DFT results

La8Pd2Se2S3O [#12], at 3 GPa / DFT (PBEsol) / mean atomic volume: 24.0 Å3/atom
ScGaO3 [#194] / MACE-MPA-0 (machine-learned potential) / heat of formation: -2.62 eV per atom
LaCu [#194] / HSEsol / calculated electronic band gap: 0.00 eV
V3SiO [#63] / HISS / electronic density of states near the Fermi level (within about 0.2 eV): 0.334 states/eV per atom
ZrGeO4 [#88], -1.5% biaxial strain in the (001) plane / PET-OMat-S (machine-learned potential) / mean atomic volume: 10.6 Å3/atom; vs lab value: unstrained ZrGeO4 (I41/a): volume = 10.41 Å³/atom (diffraction)
FeW3 [#225] / r2SCAN meta-GGA / mean atomic volume: 15.0 Å3/atom
Ni7Mg [#225] / PBEsol+SOC / calculated electronic band gap: 0.00 eV
BeP2 [#14], at 10 GPa / HSE06 hybrid DFT / calculated electronic band gap: 1.60 eV
InSbSe4 [#12], on the lattice of RhSbSe4 / HSE06 hybrid DFT / calculated electronic band gap: 0.00 eV
HgZn4S3Se2 [Imm2] / DFT (PBEsol) / heat of formation: -0.62 eV per atom
Zn2CrAl3O8 [#166] / rigid-ion Morse (force field) / elastic stiffness c44: 75.19 GPa / ν_VRH: 0.326 / longitudinal wave velocity of the polycrystalline aggregate: 8.291 km s⁻¹ / transverse sound velocity vt of the polycrystalline aggregate: 4.216 km s⁻¹ / Debye temperature ΘD from the average sound velocity: 661.8 K
LaClAt2 [R3m] / HSE06+D3 / calculated lowest direct band-gap energy E_dir: 2.993 eV / GH: 5.74 GPa / modulus of elasticity (Hill average): 15.24 GPa / elastic stiffness c11: 45.57 GPa / elastic stiffness c12: 32.97 GPa / elastic stiffness c13: 3.91 GPa
Pd2Sn [#194] / PET-OMat-S (machine-learned potential) / elastic stiffness c44: 19.15 GPa / ν_VRH: 0.405 / longitudinal wave velocity of the polycrystalline aggregate: 4.021 km s⁻¹ / transverse sound velocity vt of the polycrystalline aggregate: 1.607 km s⁻¹ / Debye temperature ΘD from the average sound velocity: 209.8 K
Ba2Au2Zn [#12], +1.6% biaxial strain in the (001) plane, other dimensions held / r2SCAN meta-GGA / electronic density of states near the Fermi level (within about 0.2 eV): 0.671 states/eV per atom / mean in-plane normal stress in the tension-positive convention: 1.173 GPa
KLiZn3O4 [#8], +1.5% biaxial strain in the (001) plane / r2SCAN meta-GGA / mean atomic volume: 12.4 Å3/atom
ZrFeSi [#129] / HSE06 hybrid DFT / heat of formation: -0.41 eV per atom